Computed values

| Crystal | Space group | Case | Theory | Remark | Result | measured |
|---|---|---|---|---|---|---|
| monoclinic Mg₂CdZnSe₄ | No. 6 | - | PET-MAD-S 1.6 (machine-learned potential) | without LO-TO splitting | top optical phonon 296 cm⁻¹ | - |
| monoclinic Ta₂TiC₃ | No. 12 | -1.5% [100] uniaxial strain | GGA-PBEsol | - | volume 10.5 Å³ per atom | - |
| orthorhombic barium titanium trisulfide | No. 38 | - | GGA-PBE | - | volume 23.0 Å³ per atom | BaTiS3 (P63/mmc): volume 22.92 Å³/atom (diffraction) |
| rhombohedral Zr₄HfO₁₀ | No. 166 | +2% (0001) biaxial strain, out-of-plane dimension fixed | GGA-PBEsol | - | computed smallest direct gap 3.583 eV | - |
| rhombohedral Sn₅S₂Se₃ | No. 166 | -3% [100] uniaxial strain | CHGNet 0.3.0 (machine-learned potential) | - | energy relative to the unstrained cell 0.299 meV/atom; uniaxial stress, positive in tension -0.093 GPa | - |
| magnesium monoxide | - | +2% [111] uniaxial strain | DFT-LDA | - | computed smallest direct gap 4.499 eV | unstrained MgO (rock-salt, Fm-3m): band gap 7.8 eV (approximate) |
| w-BN | P63mc | -0.75% biaxial strain in the (0001) plane | GW (G0W0@PBE) | - | computed band gap 6.65 eV | unstrained BN (hexagonal, P63/mmc): band gap 5.97 eV (single crystal) |
| hexagonal SrAgBi | No. 194 | - | DFT-LDA | - | volume 28.1 Å³ per atom | volume 29.10 Å³/atom (diffraction) |
| Pd2SbHg | Fm-3m | - | DFT-LDA | - | density 12.80 g/cm³; mean distance to the nearest neighbour 2.825 Å; lattice constant a 6.525 Å; mean distance from the Sb site to its 8 nearest neighbours 2.825 Å | - |
| tetragonal Sr₂ZrTiO₆ | No. 123 | - | PBEsol+U | - | computed smallest direct gap 2.613 eV | - |
| trigonal AgZnCoF₆ | No. 163 | - | PBE+U | - | lattice constant a 5.426 Å; lattice constant c 9.022 Å | - |
| cubic disodium molybdate | No. 227 | -1% [001] uniaxial strain | PET-OMat-S (machine-learned potential) | - | volume 13.9 Å³ per atom | unstrained Na2MoO4 (Fd-3m): volume 13.50 Å³/atom (298 K, diffraction) |
| rhombohedral Al₂SeS | No. 160 | - | r²SCAN+rVV10 | - | mean electron mass 0.50 electron masses | - |
| CuC₂N₂Se₂ | - | sheet | DFT-LDA | doubtful | lattice constant a 3.736 Å | - |
| Mn5FeSn2 | Amm2 | +1% uniaxial strain along [010] | PET-OMat-S (machine-learned potential) | - | energy relative to the unstrained cell 0.877 meV/atom; uniaxial stress, positive in tension 2.166 GPa | - |
| W3Ag | P2/m | - | PET-OMAD-S (machine-learned potential) | - | shear modulus (Hill average) 72.15 GPa; Young's modulus (Hill average) 197.9 GPa | - |
| trigonal SnPt₂S₆ | No. 162 | (0001) plane strained biaxially by -2% | PBE+D3(BJ) | - | strain normal to the (0001) plane 2.792 % | - |
| orthorhombic diniobium pentoxide | No. 65 | - | GGA-PBE | - | lattice constant a 3.851 Å; lattice constant b 13.18 Å; lattice constant c 3.881 Å; density 4.481 g/cm³; mean distance to the nearest neighbour 1.943 Å; shortest distance from Nb to its first shell of neighbours 1.910 Å | Nb2O5 (phase not stated): density 4.6 g/cm³ (given as specific gravity) |
| PbSnCl₄ | - | sheet | GGA-PBE | - | mean distance to the nearest neighbour 2.897 Å; height between the outermost atoms 3.013 Å; lattice constant a 4.326 Å; lattice constant b 7.489 Å; mean distance from the Cl site to its 3 nearest neighbours 2.912 Å | - |
| tetragonal lead metastannate | No. 99 | constrained to the PbTiO₃ lattice | rev-vdW-DF2 | - | elastic constant C13 171.4 GPa; elastic constant C33 180.5 GPa; elastic constant C44 77.08 GPa; Poisson's ratio (Hill average) 0.343; longitudinal speed of sound in a polycrystal 5.389 km/s; transverse speed of sound in a polycrystal 2.632 km/s | - |
| cubic CoCuAl₂ | No. 225 | - | GGA-PBE | - | volume 12.4 Å³ per atom | - |
| rhombohedral KSbS₂ | No. 166 | constrained to the KYS₂ lattice | PET-MAD-S 1.6+D3(BJ) (machine-learned potential) | - | elastic constant C44 32.20 GPa | - |
| orthorhombic VMn₂Rh₃Ge₃ | No. 46 | - | GGA-PBE | - | volume 14.8 Å³ per atom | - |
| triclinic Zr₇P₄O₈ | No. 2 | - | r²SCAN | - | lattice constant a 6.482 Å; lattice constant b 6.739 Å; lattice constant c 7.793 Å; density 4.818 g/cm³; mean distance to the nearest neighbour 2.202 Å; shortest distance from P to its first shell of neighbours 2.554 Å | - |
| cubic LaRu₄P₁₂ | No. 204 | +1% [001] uniaxial strain | r²SCAN | - | computed band gap 0.00 eV | unstrained LaRu4P12 (Im-3): band gap 0 eV (a metal, no gap) |
| rhombohedral dititanium trioxide | No. 166 | 1.5 GPa | GGA-PBE | doubtful | mean electronic relative permittivity 4.424 | Ti2O3 (R-3c) at ambient pressure: electronic permittivity 27.7 (along c, IR reflectance oscillator fit) |
| cubic CsRbZrCl₆ | No. 216 | -0.8% [110] uniaxial strain | HSE06@PBE | - | computed band gap 5.35 eV | - |
| beta′-AgZn | No. 221 | - | GGA-PBE | - | lattice constant a 3.184 Å; density 8.914 g/cm³; mean distance to the nearest neighbour 2.757 Å; shortest distance from Ag to its first shell of neighbours 2.757 Å; longest distance from Ag to its first shell of neighbours 2.757 Å | a = 3.162 Å (CsCl type (B2)) |
| rhombohedral CsRbCl₂ | No. 166 | - | PBE+D3 | - | computed smallest direct gap 4.713 eV | - |
| gallium(III) iodide | - | sheet, constrained to the InI₃ lattice | GGA-PBE | - | lowest optical phonon at the zone centre (negative if imaginary) 31.47 cm⁻¹ | - |
| monoclinic YGaAl₂N₄ | No. 6 | - | MACE-MPA-0 (machine-learned potential) | - | shear modulus (Hill average) 55.69 GPa; Young's modulus (Hill average) 148.7 GPa | - |
| rhombohedral barium metatitanate | - | - | DFT-LDA | - | shear modulus (Hill average) 70.42 GPa; Young's modulus (Hill average) 181.6 GPa; elastic constant C11 297.4 GPa; elastic constant C12 93.04 GPa; elastic constant C13 56.48 GPa | BaTiO3 (P4mm): Young's modulus 113 GPa (piezoelectric ceramic); BaTiO3 (tetragonal, P4mm): shear modulus 67 GPa (293 K, polycrystal average from single-crystal data) |